Calculated properties

(101̄0) SrNaAs surface in P6̄2m, 6.7 Å film; PBEsol; specific surface energy: 0.7 J m⁻²
Ag₂ReCl₆ in R3̄, neutral O interstitial, 36-atom cell; PBE (remark: not the ground state); net spin magnetisation per cell: 9.999 μ_B; largest on-site spin moment: 2.492 μ_B
Ga₄Te₂SeS in P3m1; PBE+D3(BJ); cell length a: 3.901 Å; lattice parameter c: 16.24 Å
ZrNb2 in Fmmm, (010) surface, 9.9 Å film; PBEsol (remark: doubtful); density of states at the Fermi level: 1.544 states/eV per atom
Si₃CGe₂ in P3m1, neutral Cu interstitial, 36-atom cell, from the pure elements; PBE (remark: doubtful: a reported test of magnetic order or of stability may not show what is said of it); formation energy: -0.7 eV
TiHf₂S₆ in C2/m, 2D sheet, 1 layer; LDA; ionisation energy: 6.3 eV
ReWS₄ in Cm, 2D sheet, 1 layer; PBE+D3(BJ); cleaving energy: 0.6 J m⁻²
(100) PtIrSi₂ surface in Pmn2₁, 5.3 Å film; vdW-DF-cx; work function φ: 5.0 eV
CrSi2 in P6422, (0001) surface, 8.4 Å film; rSCAN; work function φ: 4.2 eV [experiment: CrSi2 (P6222): work function = 3.78 eV]
face-centered cubic Ni; PBEsol; cell length a: 3.463 Å; theoretical density: 9.386 g/cm^3; average nearest-neighbor distance: 2.449 Å; min. internuclear distance: 2.449 Å [experiment: a = 3.524 Å (fcc), density = 8.9 g/cm³ (cubic, 293 K)]
LiNbO3-type TaLiO₃; PBE0; theoretical energy gap: 6.0 eV [experiment: band gap = 4.7 eV]
BiSbSeTe₂, Sn incorporated on the Sb sublattice in a sheet, 1 in 4; LAK (remark: doubtful); net spin magnetisation per cell: 0.998 μ_B
Al₂Ga in C2/m; PET-OMAD-S (machine-learned potential); enthalpy of formation: 0.0 eV per atom
ordered Cd₀.₂Mg₀.₈S in Cm, neutral Mg monovacancy (site 2 of 4), 30-atom cell, from the pure elements; r2SCAN; formation energy: 6.7 eV
SiO₂ in Cc; SevenNet-0 (machine-learned potential); volume per atom: 16 Å^3/atom [experiment: volume = 14.74 Å³/atom (diffraction)]
ferroelectric LiNbO3 in R3c, (11-20) surface, 7.8 Å film; WC; ionisation energy: 7.1 eV